Computed values

Q: What does r2SCAN0 give for BeZnTe2 (#31) (+2.4% uniaxial strain parallel to [001])?
A: The theoretical band gap E_g is 3.6 eV.

Q: What does r2SCAN-L give for SrCaAu2Zn (#44) (uniaxial ε_[001] = +2%, ε_⊥ = 0)?
A: The theoretical band gap E_g is 0.0 eV.

Task: estimate the HISS result for Sc2Zr2FeRuCo2 (#107).
Answer: theoretical band gap E_g 0.0 eV

Task: estimate the r2SCAN result for In3AlNP3 (Cm) (+3.6% shear strain between [001] and [010]).
Answer: theoretical band gap E_g 0.0 eV

Task: estimate the DD-r2SCANH result for SrPbCdO2Cl2 (#8).
Answer: theoretical band gap E_g 5.0 eV

Q: What does HSE06 give for InGa4AlP6 (P3m1)?
A: The theoretical band gap E_g is 2.0 eV.

Task: estimate the HSE06+D3(BJ) result for AsPO2F6 (#2) (at a pressure of 2 GPa).
Answer: theoretical band gap E_g 7.5 eV

Q: What does HSE06 give for NiAl5 (I4/mcm)?
A: The theoretical band gap E_g is 0.0 eV.

Q: What does HISS give for YSc3In2N6 (#10)?
A: The theoretical band gap E_g is 2.5 eV.

Task: estimate the HSE06 result for stannite-type CZTSe.
Answer: theoretical band gap E_g 0.6 eV
In the lab, Cu2ZnSnSe4 (tetragonal (kesterite or stannite), I-4) shows a band gap of 0.93 eV (300 K, spectroscopic ellipsometry).

Task: estimate the N12-SX result for Ta2Mo2Se5Te3 (P3m1).
Answer: theoretical band gap E_g 0.0 eV

Task: estimate the CAM-B3LYP result for tetragonal scheelite bismuth vanadate (#88).
Answer: theoretical band gap E_g 6.4 eV

Task: estimate the r2SCAN+rVV10 result for LuAl2Ga2N5 (#160).
Answer: theoretical band gap E_g 2.7 eV

Task: estimate the r2SCAN result for NbV2Mo3 (#12).
Answer: theoretical band gap E_g 0.0 eV

Task: estimate the BEEF-vdW result for WMoSiGe3 (#8).
Answer: theoretical band gap E_g 0.0 eV

Task: estimate the LDA result for InPS4 (#82).
Answer: theoretical band gap E_g 2.2 eV
In experiments on it, the band gap is 3.44 eV.